DFT results

PW91 gives ilmenite-type lithium metatantalate (remark: doubtful: it includes the strain energy of another functional's geometry) a formation energy per atom of -2.72 eV per atom. Experiment gives LiTaO3 (rhombohedral, R3c) a formation enthalpy of -1416 kJ/mol (powder, 298 K, oxide melt solution calorimetry with thermochemical cycle).
DFT (PBEsol) gives an ultrathin sheet of Ta₃Se₄S₂ a N(E) within ~0.2 eV of EF of 0.498 states/eV per atom.
DFT (PBEsol) gives CeBC [I4mm] a calculated bandgap of 0.00 eV.
DFT (PBEsol) gives B₇N₆P [I-4m2] (+1.5% biaxial strain parallel to (001)) an E_strained − E_unstrained of 5.041 meV atom⁻¹ and an average of the two in-plane principal stresses (tension taken as positive) of 9.059 GPa.
DFT (PBEsol) gives ZnPb₂S₂Se [P3m1] a volume of 22.9 Å³/atom.
DFT (PBEsol) predicts that KCu4Se3 [P4/mmm] has a volume of 18.8 Å³/atom.
DFT (PBE) gives W₂Hf₂C₃ [R-3m] (uniaxial ε_[0001] = +1.5%, ε⊥ = 0) an average distance from each atom to its closest neighbor of 2.203 Å, a shortest bond length from W to its first coordination sphere of 2.172 Å and a maximum distance from W to its first-shell neighbors of 2.268 Å.
SevenNet-0 (machine-learned potential) gives RhNiCu [I4mm] a volume of 12.4 Å³/atom.
rev-vdW-DF2 predicts that TiSnTe4 [P2/m] has a formation energy per atom of -0.38 eV per atom.
DFT (PBE) gives Co₂OS [P-6m2] (at a pressure of 10 GPa) an avg. Fermi velocity vF of 1.919 10⁵ m/s.
DFT (PBEsol) predicts that Ga₂NP [P3m1] (+1.5% biaxial strain parallel to (0001)) has an E_strained − E_unstrained of 4.462 meV atom⁻¹ and an average of the two in-plane principal stresses (tension taken as positive) of 3.132 GPa.
PBE+D3(BJ) predicts that ordered Mg₀.₅Hg₀.₅I₂ [P-4m2] has an electron effective mass of 0.33 m_0.
DFT-LDA predicts that Li5AsCl2 [R-3m] (at 6 GPa) has a calculated minimum vertical band gap of 0.298 eV.
r2SCAN meta-GGA predicts that SnZrPb₂O₆ [P4mm] (+1% biaxial strain parallel to (110)) has an electron effective mass of 0.38 m_0.
EAM (force field) gives Ni₃Pt₃Fe₂ [P4mm] (-1% biaxial strain parallel to (001)) a volume of 12.2 Å³/atom.
DFT (PBE) gives Zn₃Cd₃MgO₇ [Cm] a formation energy per atom of -1.40 eV per atom.
PBE+D3(BJ) predicts that sinoite (disilicon dinitride oxide) has a hole effective mass mh* harmonically averaged over directions of 2.354 m_0.
DFT (PBEsol) gives IrPtGeSi [Pm] (lattice fixed to that of PtNiGeSi) an average distance from each atom to its closest neighbor of 2.397 Å and an average distance from the Ir site to its 10 nearest neighbors of 2.595 Å.
MACE-MPA-0 (machine-learned potential) gives CsLaHf2O6 [P4/mmm] a min. optical phonon freq. at Γ (imag. as negative) of -78.28 cm^-1.
DFT (PBEsol) gives NbCrCN [R3m] a formation energy per atom of -0.58 eV per atom.
DFT (PBEsol) predicts that SnMnCu₂ [Ama2] (uniaxial strain ∥ [100]: +0.5%) (remark: not the ground state) has a N(E) within ~0.2 eV of EF of 0.695 states/eV per atom, a degree of spin polarisation around EF of -29.56 %, a highest spin moment of any atom of 2.644 μ_B, an E_strained − E_unstrained of 0.216 meV atom⁻¹ and an axial stress under uniaxial loading (tensile positive) of 0.791 GPa. When unstrained SnMnCu2 (Heusler, Fm-3m) is measured, the ordered moment is 4.1 μB (for Mn).
SevenNet-l3i5 (machine-learned potential) predicts that Cd4CCl4 [I4/mmm] has a stiffness matrix element C44 of 6.35 GPa and a Poisson's ratio (Voigt–Reuss–Hill average) of 0.423.
DFT (PBEsol) gives SnGe₂Si₃N₈ [C2] an electron effective mass of 0.31 m_0.
DFT (PBEsol) predicts that Ga3AsSb2 [Imm2] (+2.4% biaxial strain in the (001) plane, other dimensions held) has an E_strained − E_unstrained of 11.22 meV atom⁻¹ and an average of the two in-plane principal stresses (tension taken as positive) of 2.784 GPa.